Calculated properties

| Crystal | Space group | Case | measured | Theory | Remark | Result |
|---|---|---|---|---|---|---|
| ilmenite-type zinc metasilicate | - | - | ZnSiO3 (C2/c): volume = 11.05 Å³/atom (diffraction) | WC | - | cell volume per atom 9.0 Å3/atom |
| Mn$_{2}$ZnAl | P4/mmm | uniaxial strain ε = -0.8% along [001] | - | DFT (PBE) | - | N(E) within ~0.2 eV of E$_{F}$ 0.683 states/eV per atom; average Fermi velocity 3.676 10⁵ m/s; spin polarization near E$_{F}$ -48.36 %; maximum site-projected spin moment 2.543 Bohr magnetons |
| rutile stannic oxide | - | - | formation enthalpy = -581 kJ/mol, or -2.01 eV/atom (tetragonal, 293 K) | DFT (PBE) | doubtful: it includes the strain energy of another functional's geometry | formation enthalpy -1.64 eV atom⁻¹ |
| ordered Sn$_{0.75}$Ge$_{0.25}$O$_{2}$ | Immm | - | - | SevenNet-l3i5 (machine-learned potential) | - | total energy with respect to the Pmm2-ordered phase -6.374 meV atom⁻¹ |
| BiVC$_{2}$ | R3m | - | - | PET-OMat-S+D3(BJ) (machine-learned potential) | - | formation enthalpy 0.96 eV atom⁻¹ |
| CuZn$_{5}$O$_{6}$ | P3m1 | under +2.25% shear between [11$\bar{2}$0] and [0001] | - | DFT (PBEsol) | doubtful | N(E) within ~0.4 eV of E$_{F}$ 0.244 states/eV per atom; spin polarization near E$_{F}$ -23.28 % |
| BaO2 | I4/mmm | on the lattice of SrO2 | - | GW (G₀W₀@PBE) | - | theoretical direct band gap 4.208 eV |
| ordered Hf$_{0.75}$Ti$_{0.25}$C | Pmmm | (001) biaxial strain, ε = -2% | - | DFT (PBEsol) | - | N(E) within ~0.2 eV of E$_{F}$ 0.144 states/eV per atom; E(ε) − E(0) 17.26 meV atom⁻¹; avg. in-plane stress (+ = tension) -12.06 GPa |
| NaAgSe | P4/nmm | - | - | HSE06 hybrid DFT | - | theoretical direct band gap 1.006 eV |
| MgTlGe | P6$_{3}$mc | - | - | PET-MAD-S 1.6 (machine-learned potential) | without LO-TO splitting | highest optical phonon frequency at Γ 253 1/cm |
| Ta2MoLi | Fm-3m | on the lattice of Ta2MoZn | - | DFT (PBEsol) | without LO-TO splitting | highest optical phonon frequency at Γ 453 1/cm |
| In$_{5}$PAs$_{3}$Sb | Cm | - | - | PET-MAD-S 1.6 (machine-learned potential) | - | Debye temperature derived from elastic moduli 231.2 K |
| boron monophosphide (BP) | F$\bar{4}$3m | with the lattice vectors of BAs | unstrained BP (zinc blende, F-43m): highest zone-centre phonon = 794 cm⁻¹ (300 K, Raman scattering) | r2SCAN+D3(BJ)-ATM | without LO-TO splitting | highest optical phonon frequency at Γ 701 1/cm |
| ordered Ge$_{0.25}$Si$_{0.75}$C | P3m1 | (0001) biaxial strain, ε = -0.75% | - | GFN1-xTB (tight binding) | - | E(ε) − E(0) 1.930 meV atom⁻¹; avg. in-plane stress (+ = tension) -3.602 GPa |
| CoNiSi$_{2}$ | Pmc2$_{1}$ | P = 12 GPa | - | DFT (PBEsol) | - | theoretical band gap E$_{g}$ 0.00 eV |
| ordered AlP$_{0.5}$As$_{0.5}$ | R3m | - | - | PBE+D3(BJ) | - | hole effective mass (harmonic mean over directions) 0.287 m0; Hill shear modulus 45.09 GPa; E$_{VRH}$ 113.7 GPa; elastic stiffness constant C$_{11}$ 148.4 GPa; elastic stiffness constant C$_{12}$ 49.62 GPa |
| Bi4Te2Se | R-3m | -0.8% uniaxial strain along [1-100] | - | GFN1-xTB (tight binding) | - | cell volume per atom 29.9 Å3/atom |
| alpha-PbO2-type GeO2 | Pbcn | - | GeO2 (phase not stated): formation enthalpy = -580 kJ/mol (298 K) | DFT (PBEsol) | - | formation enthalpy -1.61 eV atom⁻¹ |
| Zr$_{2}$TiGeO$_{8}$ | Cm | (010) biaxial strain, ε = -1.2% | - | r2SCAN meta-GGA | - | E(ε) − E(0) 4.355 meV atom⁻¹; avg. in-plane stress (+ = tension) -4.238 GPa |
| rock-salt TaC | Fm-3m | -3% biaxial strain in the (001) plane, other dimensions held | - | DFT (PBE) | - | lowest optical-branch frequency at the BZ center (negative for an imaginary mode) 525.5 1/cm |
| SnGe$_{2}$Si$_{3}$N$_{8}$ | Pm | uniaxial strain ε = -1% along [100] | - | DFT (PBE) | - | theoretical direct band gap 2.759 eV |
| CdTiN$_{2}$ | R$\bar{3}$m | - | - | GW (G₀W₀@PBE) | - | theoretical band gap E$_{g}$ 1.57 eV |
| IrCo$_{3}$GeSi$_{3}$ | R3 | P = 7.5 GPa | - | PET-OMat-S (machine-learned potential) | - | lowest optical-branch frequency at the BZ center (negative for an imaginary mode) 125.8 1/cm |
| AcH2 | Fm-3m | -0.75% uniaxial strain along [111] | - | r2SCAN meta-GGA | - | theoretical band gap E$_{g}$ 0.00 eV |